Crystal & Space group & System & Theory & Remark & Result & measured \\
\hline
body-centered tetragonal In & - & - & DFT-PBEsol & - & electronic density of states near the Fermi level (within about 0.2 eV) 0.447 states/eV per atom; ⟨v_F⟩ 15.11 10⁵ m/s & - \\
orthorhombic Al2AsSb & C222, no. 21 & neutral antisite Sb on the As sublattice (site 2 of 2), 24-site supercell, all Δμ = 0 relative to the elemental phases & PET-OMat-S (machine-learned potential) & - & ΔE_f 0.8 eV & - \\
rhombohedral In4AlP5 & R3m, no. 160 & - & DFT-PBE & - & computed maximum bandgap in the neighbourhood of the Fermi energy 0.963 eV; computed energy gap between occupied and unoccupied states 0.963 eV & Al0.2In0.8P (P63mc): band gap = 1.8 eV (nanostructure, 300 K, broad cathodoluminescence peak assigned to the shell) \\
(110)-oriented NaCl-type TlI surface & - & thickness t = 12.6 Å & DFT (LDA) & doubtful: it includes the strain energy of another functional's geometry & surface energy 0.3 J m-2 & - \\
orthorhombic MnFeGaBi & Pmn21, no. 31 & - & DFT-PBE & - & electronic density of states near the Fermi level (within about 0.2 eV) 0.646 states/eV per atom; spin polarization near the Fermi level -13.19 %; maximum local spin moment 2.570 Bohr magnetons & - \\
trigonal Al2GaP2As & P3m1, no. 156 & - & HSE06@PBE & - & computed band gap 2.1 eV & - \\
rhombohedral ScBiAlGaO6 & R3, no. 146 & - & WC & - & harmonic average of the effective mass of holes over crystal directions 1.639 m₀ & - \\
B6N3AsP2 & P31m & (10-10) surface, 13.0 Å film & HSE06@PBE & - & computed band gap 0.7 eV & - \\
AgHF2 & R-3m & - & DFT-HSE06 & - & computed minimum direct band gap 3.714 eV & - \\
(001)-oriented orthorhombic K2SnTe3 surface & Cmce, no. 64 & thickness t = 4.4 Å & AM05 & doubtful: it includes the strain energy of another functional's geometry & surface energy 0.2 J m-2 & - \\
InGa3GeO8 & P1 & neutral O interstitial, 26-atom cell, from the pure elements & LAK & doubtful: it includes the strain energy of another functional's geometry & ΔE_f 1.7 eV & - \\
(110)-oriented cubic AlN surface & F-43m, no. 216 & thickness t = 7.8 Å & DFT-PBE & - & ⟨d_NN⟩ 1.856 Å; distance between the top and bottom atomic planes of the slab 6.227 Å; shortest interatomic contact 1.800 Å & - \\
(11-20)-oriented trigonal MgZnO2 surface & P3m1, no. 156 & thickness t = 8.2 Å & BLYP & - & computed minimum direct band gap 2.254 eV & MgZnO2 (alloy, P63mc): band gap = 4.5 eV (film) \\
cubic Sn3GeSe4 & Pm-3m, no. 221 & - & DFT (LDA) & - & maximum zone-centre phonon frequency ω_max of the modelled cell 111.2 cm^-1 & - \\
(100)-oriented tetragonal ZrTiCoSi2 surface & I-4m2, no. 119 & thickness t = 5.6 Å & DFT-PBEsol & - & spin polarization near the Fermi level -9.22 % & - \\
(010)-oriented orthorhombic RuWO5 surface & Amm2, no. 38 & thickness t = 5.9 Å & DFT (LDA) & - & computed band gap 0.0 eV & - \\
MnFeGaAs & P21 & (001) surface, 14.1 Å film & DFT-PBEsol & - & ⟨d_NN⟩ 2.372 Å; distance between the top and bottom atomic planes of the slab 12.88 Å; shortest interatomic contact 2.296 Å & - \\
cubic FeNi3 & Fm-3m, no. 225 & - & DFT-PBEsol & - & net magnetization 1.1 μ_B/atom & FeNi3 (Cu3Au type, Pm-3m): saturation moment per atom = 1.2 μB (ordered, approximate) \\
(11-20)-oriented rhombohedral FePd surface & R-3m, no. 166 & thickness t = 9.5 Å & DFT-PBE & - & electronic density of states near the Fermi level (within about 0.2 eV) 0.897 states/eV per atom; spin polarization near the Fermi level -64.94 %; maximum local spin moment 3.052 Bohr magnetons & - \\
monoclinic Ni8GeSi3 & Pm, no. 6 & substitutional Ti on the Ni site (site 5 of 8), site fraction 1/16 & SevenNet-0 (machine-learned potential) & - & substitution energy -0.4 eV & - \\
hexagonal GaN & - & substitutional C on the N site, site fraction 1/18 & DFT-PBEsol & doubtful: it includes the strain energy of another functional's geometry & substitution energy 4.1 eV & - \\
(100)-oriented orthorhombic Cu3Al surface & Pmmn, no. 59 & thickness t = 4.2 Å & EAM (force field) & - & surface energy 1.2 J m-2 & - \\
(110)-oriented zinc blende GaP surface & - & thickness t = 9.6 Å & DFT-PBE & doubtful: it includes the strain energy of another functional's geometry & surface energy 0.8 J m-2 & surface energy = 1.9 J/m² (zinc-blende, (110) face) \\
Ga6Te3Se2S & - & sheet & DFT-PBEsol & doubtful: the cell and its end members may not have kept one structure & mixing energy relative to isostructural Ga2TeSe and Ga2TeS sheets -1.645 meV per atom & - \\